First-principles data

| Formula | Space group | System | Theory | Remark | Result | lab value |
|---|---|---|---|---|---|---|
| Ga2Al3As5 | I-4m2 | (100) surface, 8.1 Å film | rSCAN | - | calculated energy band gap 1.42 eV | - |
| Ni2GeSi | P21 | - | PET-OMat-S (machine-learned potential) | - | bulk modulus B 144 GPa | - |
| wurtzite InN | P63mc | Pb(In), 25% Pb substitution | HSE06 | - | calculated occupied-unoccupied gap 0.000 eV | - |
| Mg2Hg3ZnTe6 | Cm | - | r²SCAN | - | calculated energy band gap 0.89 eV | - |
| NbMoAl10 | P312 | Ga substituting for Al (site 4 of 5), 1 in 30 | PBE | - | unit-cell parameter a 4.957 Å; unit-cell parameter c 8.980 Å; average distance from the dopant site to its 12 nearest neighbors 2.825 Å; relative change in volume per atom 0.154 % | - |
| CsCl-type RuAl | - | - | PW91 | - | volume 13.6 Å^3/atom | volume = 13.39 Å³/atom (diffraction) |
| ordered In0.2Al0.8As0.8Sb0.2 | Imm2 | - | LDA | - | calculated minimum direct band gap 0.867 eV | - |
| NbSnS2Se2 | Pm | 2D sheet, layer count 1 | r2SCAN+rVV10 | - | N(E) within ~0.2 eV of E_F 0.363 states/eV per atom | - |
| ZnRh2O4 | Fd-3m | neutral Rh-on-Zn antisite, 56-atom cell | r²SCAN | - | net spin magnetization integrated over the cell 3 μB; maximum spin magnetic moment on a single atom 1.639 μB | - |
| rock-salt KCl | Fm-3m | (001) surface, 15.6 Å film | PBEsol | - | average nearest-neighbor distance ⟨d_NN⟩ 3.101 Å; film thickness (nucleus to nucleus) 12.51 Å | - |
| BiSbSe2Te | R3m | neutral Te vacancy, 35-atom cell, from the pure elements | PBE+D3(BJ) | - | formation energy E_f 1.82 eV | - |
| (010) Al3P2As surface | Imm2 | 17.8 Å thick film | HSE06@PBE | - | calculated minimum direct band gap 2.315 eV | - |
| ordered Si0.5Ge0.5 | Pmc21 | neutral V(Si) (next to 2 Ge and 2 Si), 24 atoms per supercell | MS2 | doubtful | net spin magnetization integrated over the cell 0.219 μB; maximum spin magnetic moment on a single atom 0.010 μB | - |
| HfSnSi2O8 | Fmm2 | - | TPSS | doubtful: it includes the strain energy of another functional's geometry | enthalpy of formation -2.57 eV atom⁻¹ | - |
| ordered LaSc4Al0.5In0.5N6 | C2/m | - | HSE06 | doubtful: it includes the strain energy of another functional's geometry | ΔE_mix vs. C2/m LaSc4InN6 and C2/m LaSc4AlN6 2.340 meV atom⁻¹ | - |
| cubic SrTiO3 | Pm-3m | - | LDA+U | - | polycrystalline shear modulus in the Voigt-Reuss-Hill approximation 125.4 GPa; Young's modulus E in the Hill approximation 311.1 GPa; elastic stiffness c11 381.6 GPa; elastic stiffness c12 108.6 GPa; elastic stiffness c44 118.5 GPa; Voigt-Reuss-Hill Poisson ratio ν_VRH 0.240 | shear modulus = 117 GPa (perovskite, isotropic aggregate), Young's modulus = 267 GPa, C11 = 317.6 GPa (cubic perovskite, single crystal, 295 K), C12 = 104 GPa (cubic perovskite, resonant ultrasound spectroscopy), C44 = 123.6 GPa (single crystal, 293 K, ultrasonic), Poisson's ratio = 0.23 |
| BiSb3Se2Te4 | Pm | - | r2SCAN+D3(BJ) | - | electron effective mass 0.21 m₀ | - |
| SnBiSbTe4 | C2/m | 2D sheet, 2 monolayers | HSE06@PBE | - | E_vac − E_CBM 4.19 eV | - |
| B1 PbTe | - | - | PBE | - | polycrystalline shear modulus in the Voigt-Reuss-Hill approximation 24.05 GPa; Young's modulus E in the Hill approximation 59.89 GPa; elastic stiffness c11 105.3 GPa; elastic stiffness c12 6.08 GPa; elastic stiffness c44 14.12 GPa; Voigt-Reuss-Hill Poisson ratio ν_VRH 0.245 | shear modulus = 21.1 GPa (rock salt, ultrasonic sound velocity), Young's modulus = 54.1 GPa (300 K, ultrasonic pulse-echo), C11 = 108 GPa (303.2 K, measured by Houston et al.), C12 = 7.64 GPa (single crystal, 303.2 K), C44 = 14.89 GPa (10 K, measured by Houston et al.), Poisson's ratio = 0.28 (300 K, from measured sound speeds, ultrasonic pulse-echo) |
| BiSb3Te6 | Pm | - | LDA | doubtful: it includes the strain energy of another functional's geometry | ΔE_mix vs. R-3m Bi2Te3 and R-3m Sb2Te3 1.519 meV atom⁻¹ | - |
| orthorhombic PdSi | - | - | PBE | - | enthalpy of formation -0.52 eV atom⁻¹ | formation enthalpy = -54 kJ/mol |
| Cd6Te5Se | P31m | - | PET-OMat-S+D3(BJ) (machine-learned potential) | - | lowest optical phonon frequency at Γ (imaginary shown as negative) 24.33 cm^-1 | - |
| GeSi5C5Sn | R3 | In substituting for Si (site 2 of 3), 1 in 10 | LDA | doubtful: it includes the strain energy of another functional's geometry | substitutional energy 3.50 eV | - |
| ordered Mg0.5Zn0.5I2 | P2/m | 2D sheet, 2 monolayers | rev-vdW-DF2 | - | calculated energy band gap 1.92 eV | - |
| (110) SiCO4 surface | C2221 | 4.4 Å thick film | PBE0@PBE | - | E_vac − E_VBM 10.37 eV | - |
| PtTe2 | P-3m1 | (11-20) surface, 4.1 Å film | SevenNet-l3i5 (machine-learned potential) | - | γ_surf 0.48 J/m^2 | - |
| Sb2SSeI2 | Pmn21 | neutral V(Sb) (5-fold site), 24 atoms per supercell | LDA | - | net spin magnetization integrated over the cell 0.998 μB; maximum spin magnetic moment on a single atom 0.332 μB | - |
| (110) fcc Cu surface | - | 3.8 Å thick film | AM05 | doubtful: it includes the strain energy of another functional's geometry | γ_surf 1.88 J/m^2 | Cu (Fm-3m): mean surface energy = 1.65 J/m² (solid-vapour) |
| TaVO5 | Pnma | Sn substituting for Ta, 1 in 4 | PBEsol | - | unit-cell parameter a 11.97 Å; b-axis lattice constant 5.576 Å; unit-cell parameter c 7.016 Å; average distance from the dopant site to its 6 nearest neighbors 2.034 Å; relative change in volume per atom 1.261 % | - |
| (110) HfSiO4 surface | I41/amd | 4.6 Å thick film | PW91 | - | E_vac − E_VBM 7.91 eV | - |
| (001) fcc Co surface | - | 5.2 Å thick film | SevenNet-l3i5 (machine-learned potential) | - | γ_surf 2.63 J/m^2 | Co (Fm-3m): mean surface energy = 1.95 J/m² (solid at melting point) |
| (110) SnO2 surface | I-42d | 6.2 Å thick film | r²SCAN | - | E_vac − E_CBM 5.99 eV | SnO2 (rutile, P42/mnm): electron affinity = 4.5 eV (approximate, from conduction band minimum versus vacuum) |